First-principles data

crystal	symmetry	case	method	remark	result	experimental value
monoclinic Na₅NpO₆	C2/m	(100) in-plane biaxial strain of +2.25%, no out-of-plane cell relaxation	r2SCAN	-	mean nearest-neighbor separation 2.180 Å; minimum first-shell coordination distance d_min of O 2.001 Å; maximum first-shell bond length around oxygen 2.051 Å	-
tetragonal TaTi	P4/nmm	under biaxial strain of -1.5% in the (100) plane	BEEF-vdW	-	N(E) within ~0.2 eV of EF 1.925 states/eV per atom; average electron speed at the Fermi level 3.192 10⁵ m/s; strain-induced change in total energy 4.138 meV per atom; half-trace of the in-plane stress tensor (compression negative) -2.120 GPa	-
tetragonal Li₃In	I4/mmm	-	r2SCAN	-	D_calc 3.075 g/cc; lattice parameter a 4.697 Å; length of lattice vector c 6.641 Å; mean Li-site bond distance (CN = 12) 3.024 Å	-
trigonal PtRuCu₂Al₆	P3m1	-	vdW-DF-cx	doubtful: it includes the strain energy of another functional's geometry	ΔEf -0.5 eV per atom	-
TiVCSi	P-3m1	-0.8% uniaxial strain along [0001]	r2SCAN	-	N(E) within ~0.2 eV of EF 0.424 states/eV per atom; strain-induced change in total energy 0.600 meV per atom; uniaxial stress (tension positive) -2.345 GPa	-
LaAlP2O6	R-3m	at 5 GPa	r2SCAN	doubtful	CBM effective mass 6.28 mₑ	-
VTaCTe2	P3m1	-	rVV10	-	atomic volume 19 Å³ per atom	-
trigonal Nb₂Re₇	P-3m1	-	rSCAN	-	N(E) within ~0.2 eV of EF 0.775 states/eV per atom	-
LaInBi2	P6/mmm	-	r2SCAN	doubtful	N(E) within ~0.4 eV of EF 0.254 states/eV per atom	-
orthorhombic Ba₃Ge₂Si₂	Immm	under biaxial strain of +0.75% in the (001) plane	PET-OMAD-S (machine-learned potential)	-	strain-induced change in total energy 0.700 meV per atom; half-trace of the in-plane stress tensor (compression negative) 0.521 GPa	-
monoclinic PNO₂Br₆	C2/m	-	LDA	-	ΔEf -0.4 eV per atom	-
rock-salt HfN	Fm-3m	-	r2SCAN	-	compression modulus 284 GPa	bulk modulus = 306 GPa (rock salt)
ErTaO4	P2/c	-	PBEsol	-	largest on-site spin moment 2.875 μ_B	-
orthorhombic Mg₂AgF₅	Cmcm	under biaxial strain of +2% in the (001) plane	HISS+SOC	-	calculated Eg (direct) 5.261 eV; strain-induced change in total energy 4.105 meV per atom; half-trace of the in-plane stress tensor (compression negative) 2.574 GPa	-
triclinic NiTa₂Cl₁₂	P-1	-	HSE06	-	largest on-site spin moment 1.701 μ_B	-
orthorhombic K₃AuGe₄	Pmmn	-	r2SCAN+SOC	-	calculated band gap 0.9 eV	-
hexagonal Al₄InGaN₂	P-6m2	-	HSE06	-	N(E) within ~0.2 eV of EF 0.190 states/eV per atom	-
Mn3CdO4	Pmmm	-	r2SCAN+rVV10	not the ground state	net magnetic moment μ 1.9 Bohr magnetons per atom	-
tetragonal CsCuC₂	P4/mmm	-	SevenNet-0 (machine-learned potential)	-	lowest zone-centre optic mode frequency (negative when imaginary) 41.60 cm^-1	-
triclinic C₄H₁₆B₅NO₁₁	P1	under biaxial strain of -0.75% in the (001) plane	r2SCAN+rVV10	doubtful: the cell isn't fully relaxed	CBM effective mass 0.71 mₑ	-
tetragonal LuFeGa₅	P4/mmm	-	PBEsol	-	N(E) within ~0.2 eV of EF 0.422 states/eV per atom	-
trigonal Ga₆NP₄As	P3m1	-	sX-LDA	-	calculated band gap 0.0 eV	-
rhombohedral NiAu₂Sn₄	R-3m	-	r2SCAN	-	ΔEf -0.1 eV per atom	-
La2Sc4As2S	Cm	-2.4% biaxial strain in the (001) plane	PBEsol	-	atomic volume 22 Å³ per atom	-
rhombohedral NiO	R3m	-	HSE06	-	net magnetic moment μ 1.0 Bohr magnetons per atom	-
B2 ScRh	Pm-3m	-	RPA@PBEsol	doubtful: it includes the strain energy of another functional's geometry	ΔEf -1.0 eV per atom	formation enthalpy = -189 kJ/mol (powder, direct synthesis calorimetry)
tetragonal Pt₂Ni₂Ru₃Rh	I4mm	-	HSE06	-	ΔEf 0.1 eV per atom	-
rhombohedral Rb₃TaSeTe₃	R3m	-	PBEsol	-	harmonic mean of the directional hole effective masses 0.810 mₑ; C11 16.13 GPa; C12 9.98 GPa; C13 8.99 GPa; C33 23.91 GPa	-
trigonal Sn₂V₂SSe₇	P3m1	-	r2SCAN+D3(BJ)	-	net magnetic moment μ 0.2 Bohr magnetons per atom	-
rhombohedral Sc₃Ag₃VTe₈	R-3m	-	PET-OMat-S (machine-learned potential)	-	atomic volume 28 Å³ per atom	-
rhombohedral Mn₃Sn₂Se₂	R-3m	-	SevenNet-l3i5 (machine-learned potential)	-	GH 30.04 GPa; aggregate Young's modulus Y (VRH) 82.34 GPa; C11 173.5 GPa; C12 69.66 GPa; C13 73.03 GPa; C33 175.7 GPa	-
orthorhombic Fe₂Rh₃Pt₂Ni	Amm2	-	r2SCAN	doubtful: it includes the strain energy of another functional's geometry	ΔEf -0.1 eV per atom	-